At the r2SCAN+rVV10 level, orthorhombic niobium dioxide bromide (space group Ama2, orthorhombic) shows a mean atomic volume of 17.3 Å³ per atom.
In the lab, ThAs (Fm-3m) shows a volume of 26.62 Å³/atom (diffraction). According to PBE, B1 thorium monoarsenide has a mean atomic volume of 27.1 Å³ per atom.
According to r²SCAN, tetragonal BaPtTl (space group P4/nmm, tetragonal) has a mean atomic volume of 29.1 Å³ per atom.
According to r²SCAN, monoclinic Hf2WC3 (space group C2/m, monoclinic) has a mean atomic volume of 11.6 Å³ per atom.
According to r2SCAN+rVV10, monoclinic Tl2CdO2Cl4 (space group C2/m, monoclinic) has a mean atomic volume of 21.9 Å³ per atom.
At the r2SCAN+rVV10 level, orthorhombic ScTiSb (space group Cmcm, orthorhombic) shows a mean atomic volume of 21.7 Å³ per atom.
At the r²SCAN level, A15 Mo3Al shows a mean atomic volume of 15.1 Å³ per atom.
At the r2SCAN+rVV10 level, Rb2SiP2 (space group Ibam) shows a mean atomic volume of 29.2 Å³ per atom.
At the r²SCAN level, monoclinic LiNiF4 (space group C2/m, monoclinic) shows a mean atomic volume of 10.0 Å³ per atom.
In the lab, BiCuW2O8 (P1) shows a volume of 13.12 Å³/atom (diffraction). At the r2SCAN+rVV10 level, triclinic BiCuW2O8 (space group P-1, triclinic) shows a mean atomic volume of 13.1 Å³ per atom.
At the r2SCAN+rVV10 level, ThTlPb4 (space group P4/mmm) shows a mean atomic volume of 29.6 Å³ per atom.
According to r2SCAN+rVV10, monoclinic CuTaTe2 (space group P2_1/m, monoclinic) has a mean atomic volume of 22.0 Å³ per atom.
According to r2SCAN+rVV10, monoclinic KLuSnO4 (space group P2_1/c, monoclinic) has a mean atomic volume of 13.5 Å³ per atom.
At the r²SCAN level, La3ZnO5Cl (space group P4/nmm) shows a mean atomic volume of 16.1 Å³ per atom.
In the lab, H2Si2O3 (R-3) shows a volume of 12.80 Å³/atom (29 K, diffraction). According to r2SCAN+rVV10, trigonal hydrogen silsesquioxane (space group P321, trigonal) has a mean atomic volume of 14.3 Å³ per atom.
At the r2SCAN+rVV10 level, tetragonal Cs3BN2 (space group I4/mmm, tetragonal) shows a mean atomic volume of 25.5 Å³ per atom.